Relaxed structures from a DFT study of Y on C's site in C (Fd-3m)

They can include metastable forms, forms that only their symmetry keeps from distorting, and reference structures, such as a clean host or a free molecule. Many lattices were held, and may come from another functional.

A supercell with the defect (63 C and 1 Y atoms, charge +1), relaxed in r2SCAN:
64
Lattice="0 0 7.1222 0 -7.1222 0 7.1222 0 0" pbc="T T T"
Y 0.074 -6.678 0.445
C 3.998 -6.677 0.445
C 2.258 -4.877 0.438
C 0.456 -3.116 0.445
C 3.997 -3.116 0.445
C 5.748 -1.402 0.398
C 5.748 -4.831 0.492
C 2.258 -1.356 0.452
C 3.12 -5.781 1.341
C 1.344 -3.993 1.34
C 3.137 -2.24 1.324
C 6.689 -2.228 1.323
C 4.89 -0.43 1.32
C 4.857 -3.962 1.354
C 1.522 -0.579 1.469
C 6.435 -5.441 1.681
C 2.258 -6.684 2.246
C 3.989 -4.883 2.239
C 2.233 -3.111 2.226
C 5.784 -3.089 2.236
C 0.481 -1.348 2.238
C 4.014 -1.331 2.22
C 5.748 -6.63 2.292
C 0.455 -4.82 2.303
C 1.344 -5.783 3.13
C 3.11 -4.002 3.121
C 1.337 -2.238 3.128
C 4.896 -2.217 3.106
C 3.137 -0.434 3.129
C 6.689 -0.433 3.118
C 4.857 -5.768 3.161
C 6.683 -3.955 3.168
C 0.456 -6.677 4.006
C 3.997 -6.677 4.006
C 2.233 -4.896 4.011
C 5.784 -4.887 4.033
C 0.459 -3.116 4.006
C 4.006 -3.116 4.006
C 2.233 -1.337 4.001
C 5.784 -1.346 3.979
C 6.683 -2.278 4.845
C 3.137 -5.798 4.883
C 6.689 -5.799 4.895
C 1.337 -3.995 4.885
C 4.896 -4.016 4.906
C 3.11 -2.231 4.891
C 1.344 -0.45 4.883
C 4.857 -0.465 4.852
C 5.748 -6.725 5.72
C 0.455 -1.413 5.709
C 2.258 -6.67 5.767
C 0.481 -4.884 5.774
C 4.014 -4.902 5.792
C 2.233 -3.122 5.786
C 5.784 -3.144 5.777
C 3.989 -1.349 5.773
C 6.435 -0.792 6.331
C 1.522 -5.654 6.544
C 4.89 -5.802 6.692
C 3.137 -3.993 6.688
C 6.689 -4.005 6.689
C 4.857 -2.271 6.658
C 1.344 -2.24 6.672
C 3.12 -0.451 6.671

A supercell with the defect (215 C and 1 Y atoms, charge +1), relaxed in r2SCAN:
216
Lattice="0 0 10.6834 0 -10.6834 0 10.6834 0 0" pbc="T T T"
Y 0.322 -10.407 0.276
C 7.554 -10.242 0.441
C 5.79 -8.452 0.449
C 7.556 -6.666 0.449
C 2.228 -4.89 0.449
C 5.783 -4.897 0.446
C 9.343 -4.9 0.446
C 7.529 -3.152 0.441
C 0.438 -3.126 0.441
C 4.015 -3.125 0.449
C 9.255 -1.421 0.391
C 5.781 -1.337 0.446
C 4.018 -10.227 0.457
C 2.295 -8.385 0.463
C 9.339 -8.427 0.476
C 0.453 -6.664 0.456
C 4.034 -6.646 0.451
C 2.26 -1.343 0.478
C 6.674 -9.344 1.339
C 4.909 -7.554 1.343
C 8.431 -7.541 1.344
C 3.126 -5.772 1.343
C 6.673 -5.779 1.339
C 10.238 -5.779 1.342
C 1.336 -4.007 1.339
C 4.901 -4.008 1.339
C 8.45 -4.011 1.333
C 3.142 -2.251 1.346
C 6.669 -2.23 1.334
C 10.236 -2.233 1.314
C 4.902 -0.443 1.343
C 8.446 -0.444 1.316
C 3.148 -9.328 1.355
C 1.351 -7.535 1.354
C 10.117 -9.129 1.554
C 1.574 -0.571 1.577
C 5.79 -10.234 2.231
C 7.558 -8.451 2.233
C 4.025 -8.444 2.239
C 2.236 -6.657 2.239
C 5.791 -6.669 2.232
C 9.348 -6.66 2.239
C 0.446 -4.891 2.231
C 4.012 -4.89 2.233
C 7.566 -4.894 2.229
C 2.231 -3.124 2.234
C 5.787 -3.115 2.23
C 9.346 -3.112 2.222
C 4.023 -1.334 2.241
C 7.567 -1.335 2.222
C 2.295 -10.22 2.298
C 9.339 -10.208 2.257
C 0.456 -8.391 2.292
C 0.474 -1.34 2.26
C 1.351 -9.329 3.149
C 4.909 -9.34 3.129
C 8.431 -9.34 3.143
C 3.124 -7.556 3.127
C 6.676 -7.56 3.124
C 1.34 -5.772 3.129
C 4.899 -5.781 3.122
C 8.455 -5.779 3.121
C 3.121 -4.005 3.124
C 6.677 -4.003 3.117
C 10.238 -4.003 3.117
C 1.342 -2.25 3.145
C 4.902 -2.226 3.122
C 8.459 -2.22 3.111
C 6.677 -0.442 3.118
C 10.249 -0.43 3.128
C 10.249 -7.517 3.166
C 3.168 -0.433 3.171
C 0.453 -10.227 4.019
C 4.034 -10.232 4.037
C 7.556 -10.234 4.017
C 5.791 -8.451 4.014
C 2.236 -8.444 4.026
C 9.348 -8.444 4.023
C 4.011 -6.67 4.014
C 7.568 -6.673 4.01
C 0.448 -6.649 4.034
C 2.23 -4.89 4.014
C 5.788 -4.893 4.009
C 9.346 -4.892 4.008
C 0.446 -3.125 4.017
C 4.008 -3.113 4.011
C 7.566 -3.115 4.002
C 2.238 -1.334 4.025
C 5.789 -1.335 4.008
C 9.349 -1.331 4.004
C 3.126 -9.34 4.911
C 6.673 -9.344 4.904
C 10.238 -9.341 4.904
C 1.34 -7.555 4.911
C 4.899 -7.562 4.902
C 8.455 -7.562 4.904
C 3.118 -5.781 4.902
C 6.676 -5.785 4.898
C 10.239 -5.776 4.907
C 1.335 -4.008 4.904
C 4.895 -4.005 4.899
C 8.454 -4.007 4.89
C 3.119 -2.226 4.906
C 6.673 -2.227 4.89
C 10.236 -2.227 4.894
C 1.339 -0.443 4.905
C 4.905 -0.442 4.909
C 8.453 -0.444 4.894
C 2.228 -10.234 5.793
C 5.783 -10.237 5.786
C 9.343 -10.237 5.783
C 0.446 -8.452 5.792
C 4.012 -8.451 5.793
C 7.566 -8.454 5.789
C 2.23 -6.669 5.793
C 5.788 -6.674 5.79
C 9.346 -6.676 5.791
C 0.443 -4.898 5.785
C 4.006 -4.893 5.79
C 7.564 -4.899 5.784
C 2.226 -3.116 5.79
C 5.782 -3.117 5.785
C 9.341 -3.125 5.774
C 0.443 -1.337 5.783
C 4.005 -1.335 5.792
C 7.556 -1.34 5.774
C 8.45 -9.35 6.672
C 1.336 -9.344 6.676
C 4.901 -9.344 6.675
C 3.121 -7.559 6.678
C 6.677 -7.567 6.68
C 10.238 -7.566 6.68
C 1.335 -5.779 6.675
C 4.895 -5.785 6.679
C 8.454 -5.793 6.676
C 3.113 -4.003 6.68
C 6.669 -4.011 6.672
C 10.233 -4.024 6.659
C 1.33 -2.231 6.673
C 4.887 -2.227 6.676
C 8.439 -2.24 6.651
C 10.227 -0.452 6.664
C 3.114 -0.442 6.68
C 6.656 -0.448 6.659
C 7.529 -10.243 7.531
C 0.437 -3.151 7.532
C 9.318 -1.361 7.52
C 0.438 -10.242 7.557
C 4.015 -10.234 7.558
C 5.787 -8.454 7.568
C 9.346 -8.461 7.571
C 2.231 -8.449 7.56
C 0.446 -6.666 7.558
C 4.008 -6.672 7.57
C 7.566 -6.681 7.568
C 2.226 -4.893 7.568
C 5.782 -4.898 7.567
C 9.341 -4.909 7.558
C 3.999 -3.114 7.569
C 7.553 -3.127 7.556
C 2.219 -1.335 7.571
C 5.771 -1.34 7.559
C 3.142 -9.337 8.432
C 1.342 -7.539 8.433
C 8.439 -4.032 8.443
C 10.209 -2.303 8.38
C 6.648 -2.241 8.443
C 8.376 -0.47 8.381
C 1.31 -0.443 8.449
C 10.236 -9.369 8.451
C 6.669 -9.35 8.453
C 4.902 -7.561 8.457
C 8.459 -7.572 8.463
C 3.119 -5.778 8.457
C 6.673 -5.793 8.456
C 10.236 -5.789 8.456
C 1.33 -4.011 8.453
C 4.887 -4.007 8.457
C 3.108 -2.22 8.463
C 4.891 -0.443 8.456
C 9.255 -10.292 9.262
C 2.26 -10.205 9.341
C 5.781 -10.237 9.346
C 7.567 -8.461 9.348
C 0.474 -8.423 9.343
C 4.023 -8.442 9.349
C 2.238 -6.658 9.349
C 5.789 -6.675 9.348
C 0.443 -4.9 9.346
C 4.005 -4.891 9.348
C 7.556 -4.91 9.343
C 9.318 -3.163 9.322
C 2.219 -3.112 9.348
C 5.771 -3.125 9.343
C 0.381 -1.424 9.26
C 7.516 -1.361 9.322
C 9.349 -6.679 9.352
C 4.002 -1.331 9.352
C 9.861 -0.807 9.876
C 1.574 -9.106 10.112
C 8.446 -9.367 10.239
C 4.902 -9.34 10.241
C 6.677 -7.565 10.241
C 1.339 -5.778 10.241
C 4.905 -5.774 10.241
C 8.453 -5.789 10.239
C 3.114 -4.003 10.241
C 6.656 -4.024 10.235
C 10.227 -4.02 10.231
C 8.376 -2.303 10.213
C 1.31 -2.234 10.24
C 4.891 -2.227 10.24
C 6.661 -0.452 10.231
C 10.249 -7.555 10.253
C 3.168 -7.512 10.25
C 3.128 -0.43 10.254

A supercell with the defect (63 C and 1 Y atoms, charge +1), relaxed in HSE06 with r2SCAN's correction to the forces for the k-mesh:
64
Lattice="0 0 7.0868 0 -7.0868 0 7.0868 0 0" pbc="T T T"
Y 0.037 -6.645 0.442
C 3.976 -6.645 0.442
C 2.246 -4.853 0.436
C 0.455 -3.101 0.442
C 3.977 -3.101 0.442
C 5.718 -1.399 0.397
C 2.246 -1.349 0.448
C 5.718 -4.804 0.487
C 3.102 -5.751 1.336
C 1.338 -3.971 1.334
C 4.831 -3.94 1.35
C 3.119 -2.225 1.318
C 6.653 -2.216 1.318
C 4.863 -0.428 1.315
C 1.502 -0.564 1.451
C 6.405 -5.41 1.676
C 2.246 -6.65 2.233
C 3.97 -4.859 2.228
C 2.223 -3.094 2.214
C 5.755 -3.075 2.223
C 0.477 -1.341 2.225
C 3.993 -1.324 2.208
C 5.718 -6.6 2.283
C 0.46 -4.794 2.292
C 1.338 -5.753 3.115
C 4.831 -5.737 3.147
C 3.092 -3.98 3.107
C 1.328 -2.224 3.111
C 4.869 -2.205 3.092
C 3.119 -0.43 3.113
C 6.653 -0.431 3.103
C 6.648 -3.935 3.152
C 0.455 -6.645 3.985
C 3.977 -6.645 3.985
C 2.223 -4.873 3.993
C 5.755 -4.863 4.012
C 0.458 -3.101 3.985
C 3.987 -3.101 3.985
C 2.223 -1.33 3.978
C 5.755 -1.339 3.959
C 6.648 -2.265 4.822
C 4.831 -0.462 4.828
C 3.119 -5.769 4.861
C 6.653 -5.769 4.871
C 1.328 -3.975 4.863
C 4.869 -3.994 4.882
C 3.092 -2.22 4.867
C 1.338 -0.446 4.859
C 5.718 -6.69 5.688
C 2.246 -6.639 5.737
C 0.477 -4.862 5.746
C 5.755 -3.127 5.748
C 0.46 -1.408 5.678
C 3.97 -1.343 5.743
C 3.993 -4.878 5.762
C 2.223 -3.108 5.757
C 6.405 -0.789 6.298
C 1.502 -5.636 6.523
C 4.831 -2.259 6.624
C 1.338 -2.228 6.64
C 3.102 -0.449 6.638
C 4.863 -5.772 6.659
C 3.119 -3.974 6.657
C 6.653 -3.984 6.656

A supercell with the defect (63 C and 1 Y atoms, charge +1), relaxed in PBEsol with r2SCAN's correction to the forces for the k-mesh:
64
Lattice="0 0 7.1099 0 -7.1099 0 7.1099 0 0" pbc="T T T"
Y 0.074 -6.666 0.444
C 3.99 -6.666 0.444
C 2.254 -4.868 0.44
C 0.454 -3.111 0.444
C 3.99 -3.111 0.444
C 2.254 -1.355 0.447
C 5.738 -1.398 0.401
C 5.738 -4.825 0.486
C 3.113 -5.77 1.34
C 1.34 -3.985 1.339
C 3.129 -2.234 1.323
C 6.674 -2.222 1.322
C 4.88 -0.429 1.319
C 4.847 -3.954 1.354
C 1.519 -0.578 1.469
C 6.415 -5.426 1.684
C 2.254 -6.67 2.242
C 3.982 -4.875 2.235
C 2.229 -3.105 2.222
C 5.773 -3.085 2.231
C 0.476 -1.346 2.233
C 4.006 -1.329 2.216
C 5.738 -6.624 2.285
C 0.458 -4.812 2.298
C 1.34 -5.771 3.125
C 3.102 -3.993 3.117
C 1.332 -2.232 3.123
C 4.884 -2.212 3.102
C 3.129 -0.433 3.124
C 6.674 -0.432 3.112
C 4.847 -5.756 3.156
C 6.668 -3.947 3.162
C 0.454 -6.666 3.998
C 3.99 -6.666 3.998
C 2.229 -4.888 4.005
C 5.773 -4.879 4.025
C 0.459 -3.111 3.998
C 3.999 -3.111 3.998
C 2.229 -1.335 3.992
C 5.773 -1.344 3.972
C 6.668 -2.272 4.838
C 4.847 -0.463 4.844
C 3.129 -5.786 4.876
C 6.674 -5.788 4.888
C 1.332 -3.987 4.878
C 4.884 -4.007 4.898
C 3.102 -2.227 4.883
C 1.34 -0.449 4.875
C 5.738 -6.709 5.712
C 0.458 -1.411 5.699
C 2.254 -6.663 5.755
C 0.476 -4.877 5.764
C 4.006 -4.894 5.781
C 2.229 -3.118 5.775
C 5.773 -3.138 5.766
C 3.982 -1.348 5.762
C 6.415 -0.793 6.317
C 1.519 -5.641 6.532
C 4.847 -2.266 6.647
C 4.88 -5.791 6.681
C 3.129 -3.985 6.677
C 6.674 -3.998 6.678
C 1.34 -2.235 6.661
C 3.113 -0.45 6.66
